GeO2 (space group Pa-3) by GGA-PBEsol => calculated direct band gap 1.147 eV [measured: GeO2 (rutile, P42/mnm): band gap 4.68 eV]
GeSi5N8 (space group Pm), -0.75% biaxial strain in the (001) plane by LDA => calculated direct band gap 4.043 eV
Li2SO4 (space group Cmcm) by HSE06@PBE => calculated direct band gap 8.546 eV
AlScTa2O8 (space group P2), +2% axial strain in the [001] direction by GGA-PBEsol => calculated direct band gap 3.656 eV
rocksalt LiCl by GW (G₀W₀@LDA) => calculated direct band gap 9.224 eV [measured: band gap 9.4 eV]
Mg4ZrSnO8 (space group P2/m) by LAK => calculated direct band gap 4.502 eV
defect chalcopyrite ZnGa2Se4, (001)-plane biaxial strain: +1% by GLLB-SC => calculated direct band gap 2.387 eV [measured: unstrained ZnGa2Se4 (defect chalcopyrite, I-4): band gap 2.2 eV (298 K, approximate)]
SnCdO2 (space group Cmc21) by LDA => calculated direct band gap 1.232 eV